| Compound | Space group | Case | Theory | Remark | Highest zone-center phonon frequency [cm⁻¹] | expt. |
|---|---|---|---|---|---|---|
| Sc3NiCu2 | Cmmm | at 6 GPa | r2SCAN | without LO-TO splitting | 260 | - |
| Mg$_{2}$HfZr$_{7}$Zn$_{2}$ | #107 | +3% [001] uniaxial strain, lateral dimensions fixed | r2SCAN | without LO-TO splitting | 214 | - |
| ZnSc$_{2}$SeS$_{3}$ | #8 | in the ZnGa$_{2}$SeS$_{3}$ lattice | PBEsol | without LO-TO splitting | 399 | - |
| As4Te5 | P21/m | - | rVV10 | without LO-TO splitting | 207 | - |
| SnPbScI$_{7}$ | #8 | - | PBEsol | without LO-TO splitting | 229 | - |
| L21 Co$_{2}$FeAl | - | uniaxial [111] strain of +0.75% | PBEsol | without LO-TO splitting | 362 | - |
| KAgC$_{2}$ | #123 | - | vdW-DF2 | without LO-TO splitting | 1962 | highest zone-centre phonon = 1963 cm⁻¹ (Raman) |
| NaYIn$_{2}$Cl$_{6}$ | #146 | - | r2SCAN | without LO-TO splitting | 275 | - |
| KCd2AlS4 | I-42m | - | PET-OMat-S+D3(BJ) (machine-learned potential) | without LO-TO splitting | 461 | - |
| BaLaS$_{2}$F | #129 | (100) biaxial strain, ε = +1% | PET-OMat-S (machine-learned potential) | without LO-TO splitting | 349 | - |
| GaAl$_{6}$As$_{5}$P$_{2}$ | #160 | - | r2SCAN | without LO-TO splitting | 450 | - |
| ScGaAl2N4 | R3m | - | SOGGA | without LO-TO splitting | 782 | - |